Simulation summary

With r²SCAN, we obtain for RbC2N3 in P2_1/c a formation energy of -0.3 eV/atom.

Calculations on CaBi2Ta2O9 in C2/m with r²SCAN yield an unsigned quadrupole coupling constant (QCC) of Bi of 522 MHz, a highest NQR transition frequency for Bi of 87.0 MHz, an electric field gradient V_zz at Ta of -11.1 ×10²¹ V/m², an asymmetry parameter of the electric field gradient at Ta of 0.35, an unsigned quadrupole coupling constant (QCC) of Ta of 852 MHz and a highest NQR transition frequency for Ta of 180 MHz.

Calculations on CrFeRbS3 in P2_1/m with r²SCAN yield a formation energy of -1.0 eV/atom.

With r²SCAN+rVV10, we obtain for NbAg3Te4 in P-43m an electron effective mass m_n* (density of states) of 2.4 m₀, an effective density of states for electrons at T = 300 K of 9.3e+19 cm⁻³, a spacing of the two lowest CBs of 0.28 eV, a valence-band hole effective mass of 0.58 m₀, a hole density-of-states effective mass of 1.4 m₀ and a VB effective density of states at 300 K of 4.1e+19 cm⁻³.

Experimentally, Mg0.6Fe0.4O (alloy, NaCl-type cubic, Fm-3m) has a bulk modulus of 157 GPa (300 K, hydrostatic static compression). Calculations on Fe2Mg3O5 in P-1 with r²SCAN+U yield a modulus of rigidity of 92.5 GPa, an elastic modulus of 235 GPa, a Poisson ratio of 0.27, a crystal density of 4.54 g/cc, a modulus of hydrostatic compression of 170 GPa and an A_U of 0.70.

Calculations on WTa3B4 in Amm2 with r²SCAN yield an absorption cross section per unit volume of a small sphere in water from 400 to 700 nm of 15 μm²/μm³ and an absorption cross section per unit volume of a small sphere in water from 700 to 1350 nm of 5.0 μm²/μm³.

With r²SCAN, we obtain for K4BaH6 in Cmcm a formation energy of -0.3 eV/atom.

Calculations on Fe2LaGe2 in I4/mmm with r²SCAN yield an atomic volume of 18 Å^3/atom.

Calculations on FeAuSb6 in C2/m with r²SCAN+rVV10 yield a nearest-neighbour Fe–Sb distance of 2.51 Å and a nearest-neighbour Au–Sb distance of 2.71 Å.

Calculations on AmRbFr2F6 in R-3m with r²SCAN yield an onset of opposite-spin states below the top of the valence band of 4.09 eV and an onset of opposite-spin states above the bottom of the conduction band of 1.42 eV.

Calculations on BiInLa4N in Cmcm with r²SCAN+rVV10 yield an unsigned quadrupole coupling constant (QCC) of Bi of 116 MHz, a highest NQR transition frequency for Bi of 18.8 MHz, an electric field gradient V_zz at N of 2.36 ×10²¹ V/m², an asymmetry parameter of the electric field gradient at N of 0.08, an unsigned quadrupole coupling constant (QCC) of N of 1.16 MHz and a highest NQR transition frequency for N of 0.895 MHz.

With r²SCAN, we obtain for Ca4PtCu in C2/c a N(E_F) including spin-orbit coupling of 0.56 per eV per atom and an atomization energy per atom with SOC of 3.27 eV/atom.

With r²SCAN shifted to the HSE06 gap, we obtain for NpAgTlS3 in Cmcm a calculated onset energy in excess of the band gap E_g of 0.22 eV, a direct absorption onset at α = 10 μm⁻¹ of 2.35 eV, a direct absorption coefficient at 589 nm of 1.2 per μm and a theoretical maximum power conversion efficiency of a 0.5 μm thick solar cell from direct absorption of 19.0 %.

Calculations on MnNiAg2O4 in P2/m with r²SCAN+U shifted to the HSE06 gap yield a long-wavelength index of refraction of 2.70, a high-frequency dielectric constant of 7.29, a real part of the complex refractive index at 589 nm of 3.25, a zero-frequency electronic birefringence Δn(0) of 0.090, a Δn(589 nm) of 0.405 and a direct absorption onset at α = 1 μm⁻¹ of 1.91 eV.

Calculations on MnTi3Sn2(PO4)6 in R3 with r²SCAN+U yield a mean net atomic charge of Mn from Bader analysis of 1.62 e, a mean net atomic charge of Ti from Bader analysis of 2.50 e, a mean net atomic charge of Sn from Bader analysis of 1.54 e, a mean net atomic charge of P from Bader analysis of 3.90 e and a mean net atomic charge of O from Bader analysis of -1.48 e.

Calculations on MnRb2Cl5 in I4mm with r²SCAN+U+rVV10 yield a VB effective density of states at 300 K of 4.3e+19 cm⁻³, an energy separation to the next valence band of the same spin of 0.50 eV and a depth of the opposite-spin valence-band top below the VBM of 0.64 eV.

With r²SCAN+rVV10, we obtain for Ag3KTe2 in C2/m (remark: elastically unstable) a crystal density of 6.32 g/cc.

Calculations on Mg2Pd3Ga2 in C2/m with r²SCAN yield an interband ε_2 at 3 eV of 11 and an interband ε_2 at 5 eV of 6.1.

Calculations on Sn2Al3NiLa3 in P-62m with r²SCAN yield an electric field gradient V_zz at Sn of -20.9 ×10²¹ V/m² and an asymmetry parameter of the electric field gradient at Sn of 0.00.

With r²SCAN, we obtain for Zn4Ta3 in I4/mmm an interband ε_2 at 3 eV of 16 and an interband ε_2 at 5 eV of 12.

With r²SCAN, we obtain for Mn4Ta5P4 in I4/m an average atomic basin volume of tantalum from Bader analysis of 14.2 Å^3, an average atomic basin volume of manganese from Bader analysis of 10.4 Å^3 and an average atomic basin volume of phosphorus from Bader analysis of 15.9 Å^3.

Calculations on C5H11NNiO7S in P2_1 with r²SCAN+rVV10 shifted to the HSE06 gap yield a direct absorption onset at α = 1 μm⁻¹ of 4.98 eV, a calculated onset energy in excess of the band gap E_g of 0.03 eV, a direct absorption onset at α = 10 μm⁻¹ of 6.07 eV, a direct absorption coefficient at 589 nm of 0.00 per μm and a theoretical maximum power conversion efficiency of a 0.5 μm thick solar cell from direct absorption of 0.0 %.

Calculations on RhBa2F8 in C2/m with HSE06 yield a maximum magnitude of the atomic-sphere moment μ(Rh) of 0.60 μ_B.

Calculations on CuCo2Y in R3m with r²SCAN yield a bulk modulus B_0 of 106 GPa.

With HSE06, we obtain for CdRb2AsH in P2_1/m a calculated min. direct gap of 2.17 eV and a bandgap calculated with spin–orbit coupling (SOC) of 2.08 eV.

With r²SCAN+rVV10, we obtain for CsPbScTe3 in P21/m a calculated energy gap of 0.9 eV.

With r²SCAN, we obtain for SnTi3 in Cmcm an electronic DOS at the Fermi energy of 0.56 per eV per atom.

Calculations on La6SbS5 in C2/m with r²SCAN+rVV10 yield a (ρλ)_max (worst transport axis) of 23.2 ×10⁻¹⁶ Ω m².

With r²SCAN, we obtain for Ni9V2Sb in P4/mmm a magnitude of the spin contribution to the vanadium magnetic moment in the presence of SOC of 0.60 μ_B.

Calculations on C12H8AgN3O5 in P-1 with r²SCAN+rVV10 yield a valence-band separation E_v1 − E_v2 of 0.07 eV.

With r²SCAN, we obtain for CuCa2P2 in C2/m a modulus of rigidity of 43.8 GPa, an elastic modulus of 108 GPa, a Poisson ratio of 0.24, a crystal density of 3.39 g/cc, a modulus of hydrostatic compression of 68.1 GPa and an A_U of 0.84.

Calculations on Sn2GaTa5 in I4/mcm with r²SCAN yield an interband ε_2 at 3 eV of 16 and an interband ε_2 at 5 eV of 11.